Calculated properties

PBE gives cubic O3W ((110) plane strained biaxially by +1%) an atomic volume of 14.0 Å³/atom. As measured, unstrained O3W (P21/c) has a volume of 13.22 Å³/atom (diffraction). rSCAN gives C3TaWZr in P-3m1 (-0.8% axial strain in the [1-100] direction) a density of electronic states g(E) within roughly 0.4 eV on either side of the Fermi level of 0.306 states/eV per atom.